Formula, Symmetry, Functional, Elastic shear modulus [GPa], E-modulus [GPa], experiment
cubic AuGaZr, "F-43m, no. 216", r2SCAN, 54, 143, -
InSb3O6, P21/c, r²SCAN+rVV10, 35, 83, -
TiCuGe, Pnma, r²SCAN+rVV10, 67, 174, -
monoclinic Mg3Na2Te4, "Pm, no. 6", r2SCAN, 10, 27, -
NaLiV2Mo2O12, P1, r²SCAN+rVV10, 45, 114, -
Ge3Te4, R-3m, r²SCAN+rVV10, 8, 24, -
hexagonal Al3C5Zr3, "P63/mmc, no. 194", r²SCAN+rVV10, 167, 396, "shear modulus = 157 GPa (ceramic), Young's modulus = 374 GPa (ceramic)"
monoclinic Hg2PoTe, "P2/m, no. 10", r²SCAN+rVV10, 9, 25, -
monoclinic Na2NiO4Sn, "C2/m, no. 12", r²SCAN+U, 72, 179, -
tetragonal AgInTe4Zn2, "I-4, no. 82", r²SCAN+rVV10, 19, 50, -
cubic Mo2O8Sn, "P213, no. 198", r2SCAN, 33, 89, -
rhombohedral N2YZr, "R-3m, no. 166", LDA, 165, 401, -
cubic BiMg23Sr6, "Fm-3m, no. 225", r2SCAN, 19, 46, -
monoclinic K3N3W, "C2/m, no. 12", r2SCAN, 14, 38, -
tetragonal Hf4N4Ta, "I4/m, no. 87", r2SCAN, 158, 395, -
rhombohedral CsO24Ti4TlV6, "R-3, no. 148", r²SCAN+U, 41, 96, -
Zn2Mn2GeO8, C2/m, r2SCAN, 53, 144, -
InAl3As4, I-42m, r²SCAN+rVV10, 40, 101, -
Y7ZrW4N16, P-1, r2SCAN, 68, 176, -
Ca2La(O2)2F3, Cmcm, r2SCAN, 41, 108, -
Na2W2O7, P21, r2SCAN, 46, 112, -
rhombohedral CaHfO3, "R-3, no. 148", r2SCAN, 65, 170, -
tenorite (CuO), -, r²SCAN+U, 29, 79, "shear modulus = 47 GPa (polycrystal, measured elastic data extrapolated to full density), Young's modulus = 125 GPa (polycrystal, measured elastic data extrapolated to full density)"
tetragonal CErFe, "P42/mmc, no. 131", r2SCAN, 65, 166, -